DFT results

DFT-PBE gives the (111) surface of diamond cubic Si in Fd-3m (15.7 Å film, hydrogen-capped) an ionization potential (IP) of 4.8 eV.

DFT-r2SCAN predicts that a 2D sheet of GeBiSbTe4 in R3m, #160 (1 layer) (remark: doubtful) has an ionization potential (IP) of 5.3 eV.

HSE06@PBE gives the (100) K2HgO2 surface in I4/mmm, #139 (7.8 Å film) an ionization potential (IP) of 4.1 eV.

DFT-PBE gives the (100) Mg3H2Cl4 surface in I4/mmm, #139 (14.6 Å film) an ionization potential (IP) of 7.4 eV.

r2SCAN+D3(BJ) gives a (110) thin film of InP (about 8 Å thick) an ionization potential (IP) of 5.5 eV.

r2SCAN+D3(BJ) gives a 2D sheet of CdCl2 in R-3m, #166 (4 layers) an ionization potential (IP) of 8.3 eV.

HSE06@PBE gives the (100) surface of In2AlAs3 in I-4m2 (8.4 Å film) an ionization potential (IP) of 5.3 eV.

DFT (LDA) gives the (110) ordered Sc0.6Ga0.4N surface in I4/mmm, #139 (6.6 Å film) an ionization potential (IP) of 4.3 eV.

DFT-r2SCAN predicts that the (10-10) CaLiAs surface in P-62m, #189 (18.6 Å film) has an ionization potential (IP) of 3.1 eV.

DFT-r2SCAN predicts that the (11-20) Be3ZnS2Te2 surface in R3m, #160 (7.7 Å film) has an ionization potential (IP) of 5.7 eV.

DFT (LDA) gives a sheet of MoSSe in P63mc (2 layers) (remark: doubtful) an ionization potential (IP) of 6.1 eV.

PBEsol+D3(BJ) gives the (11-20) surface of Al3InAsSb3 in R3m (17.3 Å film) an ionization potential (IP) of 4.7 eV.

LAK predicts that the (110) AlAs surface (16.2 Å film) has an ionization potential (IP) of 5.7 eV. Experiment gives AlAs (F-43m) an ionisation energy of 6 eV.

LAK predicts that the (11-20) ordered Ga0.5Al0.5P surface in P3m1, #156 (5.8 Å film) has an ionization potential (IP) of 6.1 eV.

PBE+D3(BJ) gives the (10-10) GaN surface (11.2 Å film) an ionization potential (IP) of 5.7 eV. When GaN (P63mc) is measured, the ionisation energy is 7.5 eV (p-type; sum of electron affinity and band gap).

DFT-PBEsol gives the (11-20) InGa2AlSb4 surface in P3m1, #156 (11.0 Å film) an ionization potential (IP) of 4.8 eV.

DFT-PBEsol predicts that the (010) GeSi2N4 surface in P21/m, #11 (4.4 Å film) has an ionization potential (IP) of 6.0 eV.

PBE+D3(BJ) gives the (110) Al3PN2 surface in Cmc21, #36 (10.1 Å film) an ionization potential (IP) of 5.8 eV.

PBE+D3(BJ) predicts that the (001) rutile SnO2 surface (6.4 Å film) has an ionization potential (IP) of 6.8 eV. Experimentally, SnO2 (rutile, P42/mnm) has an ionisation energy of 8.5 eV.

PBEsol+D3 predicts that the (11-20) In2AlP2As surface in P3m1, #156 (4.2 Å film) has an ionization potential (IP) of 5.5 eV.

DFT-HSE06 gives the (100) Li3PSe4 surface in I-42m, #121 (6.0 Å film) an ionization potential (IP) of 5.8 eV.

DFT-r2SCAN predicts that the (11-20) SnGe4Si surface in P3m1, #156 (4.1 Å film, hydrogen-capped) has an ionization potential (IP) of 5.1 eV.

DFT-r2SCAN gives a 2D sheet of rhombohedral CrCl3 (1 layer) an ionization potential (IP) of 7.4 eV.

DFT-PBE gives the (11-20) CdZnSeTe surface in P3m1, #156 (8.7 Å film) an ionization potential (IP) of 5.6 eV.